| formula | space group | lab value | theory | remark | volume [Å³/atom] |
|---|---|---|---|---|---|
| CaVGe3 | P6_3/mmc | - | SevenNet-0 (machine-learned potential) | - | 19.4 |
| IrPt2Al4 | C2/m | - | GGA-PBEsol | - | 15.1 |
| Mn2SbVO6 | P2_1/c | - | GGA-PBEsol | not the ground state | 10.7 |
| Ta8Rh | I4/mmm | - | HSE12s | - | 17.4 |
| Cu2CdSiTe4 | Fmm2 | - | GGA-PBEsol | - | 27.4 |
| Rb3NbSeSTe2 | Cm | - | MS1 | - | 41.3 |
| RhNi2Zn3 | P4/mmm | - | r2SCAN meta-GGA | - | 12.2 |
| AgCuAlGaSe2Te2 | C2 | - | PET-MAD-S 1.6 (machine-learned potential) | - | 26.0 |
| In2Se3S2 | Cm | - | r2SCAN+D3(BJ) | - | 25.9 |
| CoAg3Ti4 | C222 | - | EAM (force field) | - | 16.9 |
| ScPd6Bi | P4/mmm | - | SOGGA | - | 15.8 |
| TiRh3In2 | P4/mmm | - | MACE-MPA-0 (machine-learned potential) | - | 16.4 |
| Sr4AsP3F4 | Cm | - | PET-MAD-S 1.6 (machine-learned potential) | - | 19.8 |
| c-zirconium(IV) nitride | I-43d | volume = 10.94 Å³/atom (diffraction) | TM | - | 11.0 |
| W3Mo2Ge2Si8 | C2/m | - | PET-OMAD-S (machine-learned potential) | - | 13.6 |
| LiVF6 | C2/m | - | HSE06 hybrid DFT | - | 13.7 |
| Sc6Te2Se | C2/m | - | GGA-PBEsol | - | 22.0 |
| WN2 (tungsten dinitride) | P6_422 | WN2 (R-3m): volume = 13.18 Å³/atom (diffraction) | r2SCAN+D3(BJ) | - | 20.6 |
| HfZrTiNi4AsP3 | Pm | - | GGA-PBEsol | - | 14.1 |
| Nb2WB6 | R-3m | - | GGA-PBEsol | - | 9.0 |
| V3WCo4Ge4 | Pm | - | MACE-MPA-0 (machine-learned potential) | - | 13.0 |
| Fe5Pt4Ni | Pmmm | - | PET-OMat-S (machine-learned potential) | - | 12.9 |
| Cs2WBr6 (cesium hexabromotungstate(IV)) | Fm-3m | volume = 34.34 Å³/atom (diffraction) | PET-OMat-S (machine-learned potential) | - | 37.9 |
| Fe6Ga4Si5Ge3 | Amm2 | - | SevenNet-0 (machine-learned potential) | - | 13.1 |
| Mg4Bi2N | I4/mmm | - | r2SCAN meta-GGA | - | 20.2 |
| Mg2Sc2Co | I4/mmm | - | GGA-PBEsol | - | 19.6 |
| ZrTi2N3 | C2/m | - | MACE-MPA-0 (machine-learned potential) | - | 10.6 |
| La4HfAs5 | I4 | - | GGA-PBEsol | - | 26.3 |
| La3Li3Sb4 | I-43d | - | MACE-MPA-0 (machine-learned potential) | - | 25.8 |
| Ti3Pt4Si4 | Immm | - | r2SCAN meta-GGA | - | 15.1 |
| NaPSe3 | P-1 | - | GGA-PBEsol | - | 25.1 |
| scheelite-type neodymium arsenate | - | - | r2SCAN meta-GGA | - | 12.6 |